DFT results

LiNdTi2O6 (Pmc2_1, No. 26); hybrid DFT (HSE06) (remark: 4f levels left out); computed band gap 4.72 eV
3R-WS2; hybrid DFT (HSE06); computed band gap 1.63 eV [experiment: optical gap = 2.07 eV (3R)]
W2B (I4/m, No. 87); DFT (r2SCAN); computed band gap 0.00 eV [experiment: W2B (I4/mcm): band gap = 0 eV (a metal, no gap)]
defect chalcopyrite CdGa2Te4; DD-RSH-CAM with spin-orbit coupling; computed band gap 1.90 eV
Sn(NH3)F2 (Cm, No. 8); HSE06+D3; computed band gap 3.97 eV
ordered K0.5Na0.5NbO3 (R3m, No. 160); DFT (r2SCAN); computed band gap 2.78 eV
Pb(BF4)2 (P-4); hybrid DFT (HSE06); computed band gap 7.09 eV
CaPdSn2 (Cmcm, No. 63); DFT (r2SCAN); computed band gap 0.00 eV
CuGaGe2P4 (Pc, No. 7); hybrid DFT (HSE06); computed band gap 1.27 eV
Ba(N3)2 (C2/m); DFT (r2SCAN); computed band gap 4.15 eV
Sr10As9 (R-3m, No. 166); r2SCAN+rVV10; computed band gap 0.00 eV
ReSeS (P-1), start: r²SCAN; GW (G₀W₀@r2SCAN); computed band gap 1.62 eV [experiment: ReSeS (alloy, P-1): optical gap = 1.39 eV (exciton peak in optical absorption)]
Na5AgBiAs (P-6m2, No. 187); DFT (r2SCAN); computed band gap 0.00 eV
SrZnSnS4 (Ama2); DD-RSH-CAM with spin-orbit coupling; computed band gap 4.02 eV [experiment: SrZnSnS4 (orthorhombic, Fdd2): band gap = 2.83 eV]
rock-salt ZnSe; r2SCAN+rVV10; computed band gap 0.00 eV [experiment: ZnSe (F-43m): band gap = 2.7 eV (bulk)]
Mg3Ag2Sn3 (Imm2); DFT (r2SCAN); computed band gap 0.00 eV
KBiTi2O6 (R3, No. 146); hybrid DFT (HSE06); computed band gap 4.11 eV [experiment: K0.5Bi0.5TiO3 (alloy, P4mm): optical gap = 3.01 eV (ceramic, direct, UV-visible)]
K2S2O5 (P2_1/m, No. 11); hybrid DFT (HSE06); computed band gap 4.78 eV
ScCd2In3 (P-3m1, No. 164); DFT (r2SCAN); computed band gap 0.00 eV
Sr2H3I (P-3m1, No. 164); hybrid DFT (HSE06); computed band gap 3.02 eV
ZnGaSnP3 (Cm, No. 8); hybrid DFT (HSE06); computed band gap 1.75 eV
Li2HfCl6 (P-31m, No. 162); r2SCAN+rVV10; computed band gap 4.52 eV
Sr3As2O2Te4 (C2, No. 5); r2SCAN+rVV10; computed band gap 1.56 eV
Ca2NBr (R-3m, No. 166); DFT (r2SCAN); computed band gap 2.79 eV
CsInSBr2 (Cmce, No. 64); DD-RSH-CAM with spin-orbit coupling; computed band gap 5.08 eV
ZnMoO4 (Fd-3m, No. 227); hybrid DFT (HSE06); computed band gap 5.49 eV [experiment: ZnMoO4 (wolframite, P2/c): band gap = 3.22 eV]
LiCuAl (P-62m, No. 189); DFT (PBE); computed band gap 0.00 eV
Rb2Li2ZrTe4 (Ibam, No. 72); hybrid DFT (HSE06); computed band gap 2.55 eV
LiNO3 (R-3c, No. 167); hybrid DFT (HSE06); computed band gap 5.20 eV
Tl2PtSiSe4 (I4/mcm, No. 140); hybrid DFT (HSE06); computed band gap 0.65 eV
K2NiF4-type Sr2SnO4 (I4/mmm, No. 139); hybrid DFT (HSE06); computed band gap 4.57 eV [experiment: Sr2SnO4 (Cmce): optical gap = 4.6 eV (roughly, at an unstated temperature, by optical absorption)]
Na2ZrSe3 (C2/m, No. 12); hybrid DFT (HSE06); computed band gap 2.08 eV